DFT results

r2SCAN meta-GGA gives Ag substituting for Au in B11 TiAu (P4/nmm) (25% Ag) a lattice constant a of 3.304 Å, a unit-cell edge length c of 6.159 Å, an average distance from the dopant site to its 14 nearest neighbors of 2.992 Å and a ΔV_atom/V_atom of -0.097 %.
r2SCAN+rVV10 predicts that Ca at the Bi position in rhombohedral GeBi₂Te₄ (R3̄m, rhombohedral) (1 in every 8 substituted) has a lattice constant a of 4.316 Å, a unit-cell edge length c of 41.83 Å, an average distance from the dopant site to its 6 nearest neighbors of 3.146 Å and a ΔV_atom/V_atom of -1.204 %.
r2SCAN meta-GGA predicts that V substituting for Se in Li4SeO5 (C2/c) (1 in 4) has a lattice constant a of 8.667 Å, a unit cell dimension b of 5.810 Å, a unit-cell edge length c of 7.729 Å, an average distance from the dopant site to its 5 nearest neighbors of 1.801 Å and a ΔV_atom/V_atom of 0.611 %.
r2SCAN+rVV10 predicts that monoclinic CoC₆N₆H₈O₂ (C2/m, monoclinic) has a lattice constant a of 11.85 Å, a unit cell dimension b of 7.311 Å and a unit-cell edge length c of 6.361 Å.
DFT (PBEsol) gives Au at the Rh position in tetragonal CeRhIn₅ (P4/mmm, tetragonal) (1 in every 4 substituted) a lattice constant a of 4.659 Å, a unit-cell edge length c of 7.431 Å, an average distance from the dopant site to its 8 nearest neighbors of 2.825 Å and a ΔV_atom/V_atom of 1.271 %.
HSE06 hybrid DFT predicts that BGO (Bi₄Ge₃O₁₂) has a lattice constant a of 10.60 Å. As measured, Bi4Ge3O12 (I-43d) has a = 10.52 Å.
r2SCAN meta-GGA gives Si at the P position (site 2 of 2) in trigonal Ga₆P₅As (P31m, trigonal) (1 in every 15 substituted) a lattice constant a of 6.706 Å, a unit-cell edge length c of 6.388 Å, an average distance from the dopant site to its 4 nearest neighbors of 2.363 Å and a ΔV_atom/V_atom of 0.438 %.
r2SCAN meta-GGA predicts that Au at the Cu position in cubic TaCo₄Cu (F4̄3m, cubic) (1 in every 4 substituted) has a lattice constant a of 6.649 Å, an average distance from the dopant site to its 16 nearest neighbors of 2.816 Å and a ΔV_atom/V_atom of 1.502 %.
r2SCAN meta-GGA gives Cu at the Mg position in orthorhombic MgLa₂O₄ (Cmce, orthorhombic) (1 in every 4 substituted) a lattice constant a of 5.466 Å, a unit cell dimension b of 12.64 Å, a unit-cell edge length c of 5.570 Å, an average distance from the dopant site to its 4 nearest neighbors of 1.930 Å and a ΔV_atom/V_atom of 0.037 %.
DFT (PBEsol) predicts that Ta substituting for Ti in TiV3In2C2 (P3m1) (1 in 4) has a lattice constant a of 3.013 Å, a unit-cell edge length c of 13.64 Å, an average distance from the dopant site to its 3 nearest neighbors of 2.119 Å and a ΔV_atom/V_atom of 0.523 %.
HSE06 hybrid DFT predicts that kesterite Cu₂ZnSnS₄ has a lattice constant a of 5.454 Å and a unit-cell edge length c of 10.88 Å. In the lab, it shows a = 5.435 Å (tetragonal).
r2SCAN+D3(BJ) gives hexagonal TaV₃Te₈ (P6̄m2, hexagonal) a lattice constant a of 3.656 Å and a unit-cell edge length c of 26.93 Å.
r2SCAN meta-GGA gives tetragonal YPtZnAl₂ (I4mm, tetragonal) a lattice constant a of 4.109 Å and a unit-cell edge length c of 10.93 Å.
r2SCAN meta-GGA predicts that triclinic Nb₃Se₅ (P1, triclinic) has a lattice constant a of 6.090 Å, a unit cell dimension b of 7.472 Å and a unit-cell edge length c of 8.281 Å.
r2SCAN meta-GGA predicts that Sb at the Si position (site 2 of 3) in rhombohedral SnSi₅C₆ (R3, rhombohedral) (doped with 5% antimony) has a lattice constant a of 5.500 Å, a unit-cell edge length c of 15.67 Å, an average distance from the dopant site to its 4 nearest neighbors of 2.089 Å and a ΔV_atom/V_atom of 2.121 %.
r2SCAN meta-GGA gives Y4C2Te (P21/m) a lattice constant a of 3.819 Å, a unit cell dimension b of 12.80 Å and a unit-cell edge length c of 6.482 Å.
r2SCAN meta-GGA gives Ca2IrSn8 (P4/mmm) a lattice constant a of 4.696 Å and a unit-cell edge length c of 12.54 Å.
r2SCAN meta-GGA gives Bi at the S position (site 1 of 3) in wurtzstannite Cu₂ZnGeS₄ (1 in every 16 substituted) a lattice constant a of 7.425 Å, a unit cell dimension b of 6.587 Å, a unit-cell edge length c of 6.256 Å, an average distance from the dopant site to its 4 nearest neighbors of 2.623 Å and a ΔV_atom/V_atom of 3.189 %.
r2SCAN meta-GGA gives Cl at the Se position (site 2 of 2) in orthorhombic Pb₂SSe (Pmmm, orthorhombic) (1 in every 6 substituted) a lattice constant a of 4.346 Å, a unit cell dimension b of 6.083 Å, a unit-cell edge length c of 12.79 Å, an average distance from the dopant site to its 6 nearest neighbors of 3.149 Å and a ΔV_atom/V_atom of 0.367 %.
r2SCAN meta-GGA gives orthorhombic TiSe (Pnma, orthorhombic) a lattice constant a of 6.466 Å, a unit cell dimension b of 3.479 Å, a unit-cell edge length c of 6.241 Å, a volumetric mass density of 6.001 g/cc, an average distance from each atom to its closest neighbor of 2.535 Å and a mean separation ⟨d⟩ between titanium and its 8 closest neighbors of 2.720 Å. As measured, TiSe (Pnma) has a = 6.462, b = 3.494, c = 6.222 Å (X-ray diffraction, on the paper's own axes).
r2SCAN+D3(BJ) gives Cl substituting for S (site 3 of 5) in Hf4NbS10 (C2/m) (1 in 30) a lattice constant a of 13.34 Å, a unit cell dimension b of 3.590 Å, a unit-cell edge length c of 13.76 Å, an average distance from the dopant site to its 3 nearest neighbors of 2.690 Å and a ΔV_atom/V_atom of 1.180 %.
r2SCAN meta-GGA gives orthorhombic ZnSO₄ (Pnma, orthorhombic) a lattice constant a of 8.611 Å, a unit cell dimension b of 6.667 Å and a unit-cell edge length c of 4.757 Å. Measurements on it find a = 8.58, b = 6.73, c = 4.77 Å (diffraction, on the paper's own axes).
r2SCAN meta-GGA predicts that Co at the Rh position (5-fold site) in orthorhombic La₂MnRh₃Sb₄ (C222, orthorhombic) (1 in every 9 substituted) has a lattice constant a of 6.435 Å, a unit cell dimension b of 6.445 Å, a unit-cell edge length c of 10.62 Å, an average distance from the dopant site to its 5 nearest neighbors of 2.508 Å and a ΔV_atom/V_atom of -0.927 %.
r2SCAN meta-GGA predicts that S at the F position in rhombohedral PtAgF₆ (R3̄, rhombohedral) (1 in every 24 substituted) has a lattice constant a of 5.082 Å, a unit-cell edge length c of 14.80 Å, an average nearest-neighbor distance at the doped site of 2.153 Å and a ΔV_atom/V_atom of 1.471 %.